First-principles data

Compound	Symmetry	System	Method	Remark	Result	measured
Ta2SnO6	C2/m	-	hybrid DFT (HSE06)	-	computed minimum direct energy gap 3.664 eV	-
NaLaZr<sub>2</sub>O<sub>6</sub>	R3, rhombohedral	-2.25% uniaxial strain along [1-100]	DFT (r2SCAN)	doubtful	direction-averaged hole mass m<sub>h</sub> (harmonic mean) 6.172 mₑ	-
Cd<sub>4</sub>ZnSe<sub>3</sub>STe	C2, monoclinic	C2 order with 40% unlike pairs	DFT (PBEsol)	doubtful: it relaxed to a cell whose proportions differ from the given one's by over 8%	formation energy per atom -0.53 eV per atom	-
Pb<sub>2</sub>ScNbO<sub>6</sub> (PSN)	C2/m, monoclinic	-	LMBJ	-	computed minimum direct energy gap 3.202 eV	Pb2ScNbO6 (alloy, Pm-3m): band gap 3.2 eV (optical absorption edge)
Rb2CdGe	Cmcm	-	LAK	-	computed minimum direct energy gap 0.542 eV	-
Na5CoSeO2	P4/mmm	-	DFT (PBEsol)	-	formation energy per atom -1.09 eV per atom	-
L12 ZrIr3	Pm-3m	at 2 GPa	WC	-	DOS near E<sub>F</sub> (about ±0.2 eV) 0.697 states/eV per atom; mean Fermi speed 5.150 10⁵ m/s	-
Sr<sub>4</sub>Zr<sub>3</sub>O<sub>10</sub>	I4/mmm, tetragonal	+2% uniaxial strain along [100]	SevenNet-l3i5+D3(BJ) (machine-learned potential)	-	volume 15.2 Å3/atom	-
Mg2Pb5S5Se2	Cm	on the lattice of Mg2Cd5S5Se2	DFT (r2SCAN)	-	mean nearest-neighbour distance 2.674 angstrom; average Pb-site bond length (4 nearest neighbors) 2.948 angstrom	-
Ag<sub>2</sub>Cr<sub>3</sub>NbS<sub>8</sub>	R-3m, rhombohedral	spins parallel	r2SCAN-L	-	largest atomic spin magnetic moment 2.914 μB	-
IrCu<sub>4</sub>Ag<sub>4</sub>	I4/mmm, tetragonal	-	hybrid DFT (HSE06)	-	volume 14.7 Å3/atom	-
CsRbCoAs<sub>2</sub>	Cmcm, orthorhombic	-	DFT (PBE)	-	computed k-mesh bandgap (can be wider than the actual bandgap, values under 0.1 eV given as 0) 0.00 eV	-
Na<sub>2</sub>YScTe<sub>4</sub>	P2/m, monoclinic	-	hybrid DFT (HSE06)	-	computed minimum direct energy gap 1.639 eV	-
NaGaSbH	P63mc	-	hybrid DFT (HSE06)	-	computed band-gap energy 1.64 eV	-
Pd<sub>2</sub>CuSn	P4/mmm, tetragonal	-	hybrid DFT (HSE06)	-	DOS near E<sub>F</sub> (about ±0.2 eV) 0.341 states/eV per atom; mean Fermi speed 7.780 10⁵ m/s	-
SnTiH<sub>6</sub>	Fm-3m, cubic	-	SevenNet-0 (machine-learned potential)	-	frequency of the lowest Γ-point optical mode (negative values denote imaginary frequencies) -147.5 1/cm	-
Ta<sub>2</sub>Pt<sub>2</sub>Se<sub>5</sub>Te<sub>3</sub>	P3m1, trigonal	-	rVV10	-	incompressibility 41 GPa	-
Y3Sc2Al2N7	I4/mmm	-	DFT (r2SCAN)	-	computed minimum direct energy gap 0.567 eV	-
Ba<sub>2</sub>LaTaO<sub>6</sub>	P2<sub>1</sub>/c, monoclinic	+2.4% biaxial strain in the (010) plane, other dimensions held	hybrid DFT (HSE06)	doubtful: two programs disagree under PBEsol	strain energy 16.38 meV per atom	-
Ti<sub>6</sub>Al<sub>2</sub>P	P-62m, hexagonal	-	rSCAN	-	DOS near E<sub>F</sub> (about ±0.2 eV) 0.722 states/eV per atom	-
Ca<sub>4</sub>ZnTe<sub>5</sub>	R-3m, rhombohedral	-	PET-MAD-S 1.6 (machine-learned potential)	-	incompressibility 42 GPa	-
Ca<sub>2</sub>AgHgAs<sub>2</sub>	P-6m2, hexagonal	-	DFT (LDA)	-	DOS near E<sub>F</sub> (about ±0.2 eV) 0.240 states/eV per atom	-
Fe<sub>3</sub>Ir	P6<sub>3</sub>/mmc, hexagonal	+3% biaxial strain in the (0001) plane	MACE-MPA-0 (machine-learned potential)	-	strain energy 12.46 meV per atom; average of the two in-plane principal stresses (tension taken as positive) 5.309 GPa	-
CaVO2	C2/m	-	TASK	-	computed band-gap energy 1.94 eV	-
TaIr<sub>3</sub>Al<sub>2</sub>	P4/mmm, tetragonal	at 5 GPa	PET-MAD-S 1.6 (machine-learned potential)	-	volume 14.0 Å3/atom	-
Li3NpS4	Fmmm	-	SevenNet-l3i5 (machine-learned potential)	-	frequency of the lowest Γ-point optical mode (negative values denote imaginary frequencies) 71.43 1/cm	-
Mn<sub>2</sub>Ge	P6<sub>3</sub>/mmc, hexagonal	+2.25% biaxial strain in the (0001) plane	MS2	-	computed band-gap energy 0.00 eV	-
CrIr<sub>3</sub>Ru<sub>2</sub>	Amm2, orthorhombic	-0.5% uniaxial strain along [010]	DFT (r2SCAN)	-	d<sub>max</sub> from Ru to its first coordination shell 2.738 angstrom; mean strain normal to the load axis 0.115 %	-
GeCl<sub>3</sub>	R-3, rhombohedral	at 1 GPa	G0W0+BSE	-	median photon energy hν for optical transitions 10.87 eV	-
ordered Sn<sub>0.1875</sub>Ge<sub>0.75</sub>Si<sub>0.0625</sub>	R3m, rhombohedral	+1.6% biaxial strain in the (0001) plane	DFT (PBEsol)	-	volume 25.5 Å3/atom	-
PbHg2STe2	P3m1	-	DFT (r2SCAN)	-	formation energy per atom -0.27 eV per atom	-
AgAuSn	F-43m, cubic	-	vdW-DF3-opt1	without LO-TO splitting	highest phonon wavenumber at q = 0 (without LO–TO splitting) 139 1/cm	-